Calculated properties

crystal  space group  system  functional  result  experiment
Ca2Y2MnFeZr2O12  Cc  -  r2SCAN  maximum altermagnetic spin splitting 0.25 eV; average altermagnetic spin splitting 0.080 eV; stabilization energy of the best altermagnetic state over the best non-altermagnetic state 22.5 meV per magnetic atom  -
AsBa2  I41/amd  -  r2SCAN  heat of formation -1.1 eV atom⁻¹  -
AlO4W  C2/m  -  r2SCAN  volumetric mass density 7.69 g cm⁻³; signed distance to the hull of all other phases (positive above) -16 meV/atom; atomisation energy per atom 6.53 eV atom⁻¹  density 7.69 g/cm³ (single crystal)
CuMnP2Zn  P42/nmc  -  r2SCAN+rVV10  volumetric mass density 4.89 g cm⁻³; signed distance to the hull of all other phases (positive above) 116 meV/atom; atomisation energy per atom 3.52 eV atom⁻¹; DOS(EF) 0.28 per eV per atom  -
In4O14Os3Tc  R-3m  -  r2SCAN  B0 204 GPa  -
AlMg2NbO6  Pna21  -  G0W0 with the Bethe-Salpeter equation (from r2SCAN)  calculated optical band gap (G0W0-BSE) 4.84 eV; energy of the lowest-lying direct excitonic state at the G₀W₀+BSE level 4.84 eV; calculated excitonic binding energy entering the optical bandgap 1.64 eV  -
C2Fe2V3  I4/mmm  -  r2SCAN  cell volume per atom 10 Å^3/atom  -
CuO4Rb2V  P-4  -  r2SCAN  net magnetization 0.0 μ_B/atom  -
MgTi5Cr6Ge6  Amm2  (102) surface  r2SCAN  surface energy γ 1.8 J/m2  -
B7GaTi4  Cmmm  without spin polarization  r2SCAN  cell volume per atom 10 Å^3/atom  -
B4Be4Nb3Ta  Pmm2  (111) face  r2SCAN  surface energy γ 3.6 J/m2  -
O2SrZn  Pnma  -  r2SCAN+U  calculated lowest direct bandgap 2.78 eV  O2SrZn (Pnma): band gap 3.95 eV (nanostructure, optical absorption edge)
Nb2O7Tl2  Fd-3m  -  r2SCAN  calculated energy band gap 0.0 eV  -
O9SnV3  Cc  -  r2SCAN+DMFT at 600 K, paramagnetic  largest unscreened (instantaneous) local moment along one axis within DMFT 1.57 μB; maximum single-axis long-lived local moment of the paramagnetic phase from DMFT 0.82 μB  -
Zn3HfS5  Pm  -  r2SCAN+rVV10  calculated lowest direct bandgap 0.68 eV  -
S4SiTe  P-1  -  r2SCAN+rVV10  cell volume per atom 27 Å^3/atom  -